Pd2As (Cmc21): calculated and measured properties

Volume
- calculated, PBEsol: 15.13 Å³/atom
- calculated, r²SCAN: 15.65 Å³/atom
- calculated, PET-MAD-S 1.6 (machine-learned potential): 15.57 Å³/atom
- calculated, PBE: 15.92 Å³/atom
- calculated, r²SCAN+rVV10: 15.37 Å³/atom
- expt.: 14.98 Å³/atom (diffraction)